Computed values

[r2SCAN+rVV10] PbHgTe2 (space group Amm2): density = 8.584 g/cm³, mean distance to the nearest neighbour = 3.037 Å, lattice constant a = 4.437 Å, lattice constant b = 4.312 Å, lattice constant c = 13.41 Å, mean distance from the Hg site to its 5 nearest neighbours = 3.110 Å
[r2SCAN] Ca4PbBi2O2 (space group No. 25): density = 6.017 g/cm³, mean distance to the nearest neighbour = 2.574 Å, lattice constant a = 4.680 Å, lattice constant b = 4.967 Å, lattice constant c = 9.706 Å, mean distance from the Pb site to its 2 nearest neighbours = 2.523 Å
[HSE06] Ge2ZrTiO6 (space group No. 6): density = 4.744 g/cm³, mean distance to the nearest neighbour = 1.915 Å, lattice constant a = 4.161 Å, lattice constant b = 5.590 Å, lattice constant c = 5.727 Å, β of the conventional cell = 92.26 °
[r2SCAN] MgCu5S5Se (space group No. 156): density = 4.350 g/cm³, mean distance to the nearest neighbour = 2.265 Å, lattice constant a = 3.737 Å, lattice constant c = 18.35 Å, mean distance from the Cu site to its 4 nearest neighbours = 2.274 Å
[r2SCAN] SrCaCoMoO6 (space group P4/n): density = 5.297 g/cm³, mean distance to the nearest neighbour = 2.046 Å, lattice constant a = 5.417 Å, lattice constant c = 8.089 Å
[PBEsol] MnCuSi (space group Cm) (remark: doubtful): density = 7.105 g/cm³, mean distance to the nearest neighbour = 2.383 Å, lattice constant a = 11.21 Å, lattice constant b = 3.547 Å, lattice constant c = 7.908 Å, β of the conventional cell = 119.4 °
[r2SCAN] WCu6Ti5 (space group Cmmm): density = 7.877 g/cm³, mean distance to the nearest neighbour = 2.530 Å, lattice constant a = 4.273 Å, lattice constant b = 12.83 Å, lattice constant c = 6.188 Å, mean distance from the Cu site to its 8 nearest neighbours = 2.636 Å
[PBEsol] Co13Sn3 (space group No. 221): density = 9.658 g/cm³, mean distance to the nearest neighbour = 2.440 Å, lattice constant a = 5.779 Å, mean distance from the Co site to its first shell of neighbours = 2.629 Å
[PBEsol] NaErTe2 (space group No. 166): density = 6.065 g/cm³, mean distance to the nearest neighbour = 3.088 Å, lattice constant a = 4.352 Å, lattice constant c = 22.31 Å, mean distance from the Er site to its 6 nearest neighbours = 3.049 Å
[r2SCAN] BiO2 (space group I41/amd): density = 7.577 g/cm³, mean distance to the nearest neighbour = 2.222 Å, lattice constant a = 4.250 Å, lattice constant c = 11.70 Å, shortest distance from Bi to another atom = 2.222 Å
[r2SCAN] Ga5Al3Sb5As3 (space group No. 6): density = 4.845 g/cm³, mean distance to the nearest neighbour = 2.544 Å, lattice constant a = 8.535 Å, lattice constant b = 4.236 Å, lattice constant c = 11.98 Å, β of the conventional cell = 90.45 °
[PBEsol] Co3Pt2 (space group No. 164): density = 14.95 g/cm³, mean distance to the nearest neighbour = 2.494 Å, lattice constant a = 2.625 Å, lattice constant c = 21.11 Å, mean distance from the Pt site to its 12 nearest neighbours = 2.722 Å
[rev-vdW-DF2] ZnSn2O3 (space group No. 99): density = 5.536 g/cm³, mean distance to the nearest neighbour = 2.129 Å, lattice constant a = 3.873 Å, lattice constant c = 14.03 Å, mean distance from the Zn site to its 4 nearest neighbours = 2.011 Å
[r2SCAN] NaRuO3 (space group P21/m): density = 4.841 g/cm³, mean distance to the nearest neighbour = 1.960 Å, lattice constant a = 6.225 Å, lattice constant b = 3.003 Å, lattice constant c = 6.526 Å, β of the conventional cell = 104.7 °
[PBEsol] CuCo (space group No. 51): density = 9.319 g/cm³, mean distance to the nearest neighbour = 2.406 Å, lattice constant a = 4.077 Å, lattice constant b = 2.423 Å, lattice constant c = 4.418 Å, mean distance from the Co site to its 12 nearest neighbours = 2.490 Å
[r2SCAN] Hf2Pt2GaBi (space group No. 31): density = 13.52 g/cm³, mean distance to the nearest neighbour = 2.653 Å
[r2SCAN] FeCo3Pd4Ni6 (space group No. 6): density = 9.836 g/cm³, mean distance to the nearest neighbour = 2.493 Å, lattice constant a = 4.478 Å, lattice constant b = 2.614 Å, lattice constant c = 14.67 Å, β of the conventional cell = 96.51 °
[r2SCAN] Nb2CuAl3 (space group No. 166): density = 6.064 g/cm³, mean distance to the nearest neighbour = 2.619 Å, lattice constant a = 5.127 Å, lattice constant c = 11.92 Å, mean distance from the Cu site to its 6 nearest neighbours = 2.477 Å
[r2SCAN] Sn2SiSe3S (space group Cm), Cm order with 33% unlike pairs: density = 4.201 g/cm³, mean distance to the nearest neighbour = 2.374 Å, lattice constant a = 11.57 Å, lattice constant b = 7.712 Å, lattice constant c = 9.898 Å, β of the conventional cell = 107.0 °
[HSE06] NiZrO3 (space group R-3): density = 5.764 g/cm³, mean distance to the nearest neighbour = 2.039 Å, lattice constant a = 5.320 Å, lattice constant c = 13.96 Å, mean distance from the Zr site to its 6 nearest neighbours = 2.109 Å
[PBEsol] Fe2Se3 (space group R-3): density = 7.214 g/cm³, mean distance to the nearest neighbour = 2.358 Å, lattice constant a = 6.062 Å, lattice constant c = 15.13 Å, mean distance from the Fe site to its 6 nearest neighbours = 2.389 Å
[HSE06] K3AlF6 (space group No. 225), ε_biax = +2% in the (001) plane: density = 2.589 g/cm³, mean distance to the nearest neighbour = 2.139 Å, shortest distance from F to its first shell of neighbours = 1.804 Å, longest distance from F to its first shell of neighbours = 1.829 Å, strain normal to the (001) plane = -0.658 %
[PBEsol] Li2InBS4 (space group Fmm2): density = 3.049 g/cm³, mean distance to the nearest neighbour = 2.120 Å
[r2SCAN] Ni2GeSe4 (space group No. 227): density = 6.085 g/cm³, mean distance to the nearest neighbour = 2.452 Å, lattice constant a = 10.34 Å, mean distance from the Se site to its first shell of neighbours = 2.446 Å
[r2SCAN] double perovskite Sr2CoWO6 (space group No. 87): density = 6.878 g/cm³, mean distance to the nearest neighbour = 2.074 Å, lattice constant a = 5.510 Å, lattice constant c = 8.176 Å, mean distance from the Co site to its 4 nearest neighbours = 2.024 Å; vs experimental value: a = 5.583, c = 7.977 Å (295 K, synchrotron X-ray and neutron powder diffraction)
[r2SCAN] Zr2V3Mo2 (space group R-3m): density = 7.688 g/cm³, mean distance to the nearest neighbour = 2.619 Å, lattice constant a = 4.562 Å, lattice constant c = 18.95 Å, mean distance from the Zr site to its 14 nearest neighbours = 2.963 Å
[r2SCAN] HfTi3Ge2 (space group P-3m1): density = 7.832 g/cm³, mean distance to the nearest neighbour = 2.660 Å, lattice constant a = 4.596 Å, lattice constant c = 10.83 Å, mean distance from the Ge site to its 11 nearest neighbours = 2.841 Å
[PBEsol] Au6In5 (space group No. 12): density = 12.95 g/cm³, mean distance to the nearest neighbour = 2.768 Å, lattice constant a = 29.03 Å, lattice constant b = 4.419 Å, lattice constant c = 3.525 Å, β of the conventional cell = 95.36 °
[PBEsol] Ti4CoSe8 (space group C2/m): density = 6.040 g/cm³, mean distance to the nearest neighbour = 2.461 Å, lattice constant a = 11.57 Å, lattice constant b = 6.977 Å, lattice constant c = 8.305 Å, β of the conventional cell = 133.6 °
[HSE06] SrHOI (space group No. 186): density = 4.194 g/cm³, mean distance to the nearest neighbour = 1.899 Å, lattice constant a = 4.276 Å, lattice constant c = 11.58 Å, mean distance from the I site to its 13 nearest neighbours = 3.524 Å
[HSE06] Ba3GaO4F (space group No. 140): density = 6.127 g/cm³, mean distance to the nearest neighbour = 2.242 Å, lattice constant a = 7.225 Å, lattice constant c = 11.73 Å, mean distance from the Ga site to its 4 nearest neighbours = 1.869 Å
[r2SCAN] CoPd2Ni9 (space group No. 139), ordered, space group I4/mmm, 67% unlike pairs: density = 9.679 g/cm³, mean distance to the nearest neighbour = 2.504 Å, lattice constant a = 5.070 Å, lattice constant c = 21.36 Å